Calculated properties

Compound; Symmetry; System; Theory; Remark; Result; experiment
B2CNi2Th; No. 139; Co replacing Ni, 1 in 10; GGA-PBEsol; -; density of electronic states g(E) within roughly 0.4 eV on either side of the Fermi level 0.502 states/eV per atom; -
CuI2O2Sr2; -; La replacing Sr in a sheet, 25% La; GGA-PBE; -; density of electronic states g(E) within roughly 0.4 eV on either side of the Fermi level 0.093 states/eV per atom; -
CHfN3Zr3; No. 160; -; GGA-PBEsol; -; density of electronic states g(E) within roughly 0.4 eV on either side of the Fermi level 0.295 states/eV per atom; -
fcc gold; -; neutral native Au interstitial, 27-atom cell; GGA-PBEsol; doubtful; density of electronic states g(E) within roughly 0.4 eV on either side of the Fermi level 0.303 states/eV per atom; -
ordered Hf0.125Zr0.875N; No. 12; -; LDA; -; density of electronic states g(E) within roughly 0.4 eV on either side of the Fermi level 0.310 states/eV per atom; -
manganese monotelluride; No. 194; -; GGA-PBEsol; -; "density of electronic states g(E) within roughly 0.4 eV on either side of the Fermi level 0.410 states/eV per atom; spin polarisation of the electronic states near the Fermi level 2.45 %; largest single-site spin moment (m_max) 3.831 μB"; ordered moment 5 μB (NiAs type, for Mn)
MoReS3Se; No. 156; As replacing Se, 1 in 4; r2SCAN+D3(BJ)-ATM+SOC; doubtful: the cells may differ in a second way, such as a distortion that only some of them made, so their differences needn't come from the stated change; density of electronic states g(E) within roughly 0.4 eV on either side of the Fermi level 0.257 states/eV per atom; -
CaCo2P2; No. 139; -; r²SCAN; -; "density of electronic states g(E) within roughly 0.4 eV on either side of the Fermi level 0.433 states/eV per atom; spin polarisation of the electronic states near the Fermi level 18.34 %; largest single-site spin moment (m_max) 0.758 μB"; ordered moment 0.32 μB (for Co, by neutron diffraction, on a powder)
AsPtSr; No. 194; -; revPBE; doubtful; density of electronic states g(E) within roughly 0.4 eV on either side of the Fermi level 0.543 states/eV per atom; -
TaNb6C7; R-3m; Bi substituting for Nb (site 1 of 3), 16.7% Bi; GGA-PBE; doubtful: the average over energy may be far from the value at the Fermi level itself, and can even change the other way; density of electronic states g(E) within roughly 0.4 eV on either side of the Fermi level 0.353 states/eV per atom; -
NbS4Sn; No. 164; Te replacing S (next to 3 Nb), 1 in 16; PBE+D3(BJ); -; density of electronic states g(E) within roughly 0.4 eV on either side of the Fermi level 0.309 states/eV per atom; -
MnO8Ru3; No. 12; neutral H interstitial, 24-atom cell; GGA-PBE; -; "density of electronic states g(E) within roughly 0.4 eV on either side of the Fermi level 0.567 states/eV per atom; spin polarisation of the electronic states near the Fermi level 8.02 %; net μ_spin per cell 3.537 μB; largest single-site spin moment (m_max) 2.275 μB"; -
CHf2N3Zr2; No. 166; neutral vacant Zr site, 32-atom cell; SCAN; -; density of electronic states g(E) within roughly 0.4 eV on either side of the Fermi level 0.230 states/eV per atom; -
CoFeLa2Si2; No. 115; -; revPBE; -; density of electronic states g(E) within roughly 0.4 eV on either side of the Fermi level 0.667 states/eV per atom; -
LiCo2O4; Imma; -; r²SCAN; -; "density of electronic states g(E) within roughly 0.4 eV on either side of the Fermi level 0.244 states/eV per atom; largest single-site spin moment (m_max) 2.752 μB"; -
Al9Nb2Ti; No. 12; -; LDA; -; density of electronic states g(E) within roughly 0.4 eV on either side of the Fermi level 0.277 states/eV per atom; -
ordered Be5Hf0.5Zr0.5; No. 191; -; r²SCAN; -; "density of electronic states g(E) within roughly 0.4 eV on either side of the Fermi level 0.215 states/eV per atom; Voigt–Reuss–Hill shear modulus 125.0 GPa; Young's modulus (Voigt–Reuss–Hill average) 284.8 GPa; second-order elastic constant C11 266.7 GPa; second-order elastic constant C12 84.64 GPa; second-order elastic constant C13 48.39 GPa"; -
Ge2NiPt3Si2; No. 6; -; GGA-PBEsol; -; density of electronic states g(E) within roughly 0.4 eV on either side of the Fermi level 0.292 states/eV per atom; -
Ge2HfNbO8; No. 89; -; AM05; -; density of electronic states g(E) within roughly 0.4 eV on either side of the Fermi level 0.202 states/eV per atom; -
ordered GaAs0.5Sb0.5; No. 8; -; r²SCAN; -; density of electronic states g(E) within roughly 0.4 eV on either side of the Fermi level 0.033 states/eV per atom; -
AsIn2N; No. 156; S replacing N, 1 in 9; r²SCAN; -; density of electronic states g(E) within roughly 0.4 eV on either side of the Fermi level 0.129 states/eV per atom; -
C15 Laves phase BaPd2; -; Au replacing Pd, 1 in 16; GGA-PBEsol; doubtful; density of electronic states g(E) within roughly 0.4 eV on either side of the Fermi level 0.335 states/eV per atom; -
AuNiO2; P-4m2; Cl substituting for O (next to 4 Ni), 6.25% Cl; BLYP; -; density of electronic states g(E) within roughly 0.4 eV on either side of the Fermi level 0.654 states/eV per atom; -
A15 Nb3Sn; Pm-3n; Bi substituting for Sn, 1 in 8; GGA-PBE; doubtful; density of electronic states g(E) within roughly 0.4 eV on either side of the Fermi level 1.000 states/eV per atom; -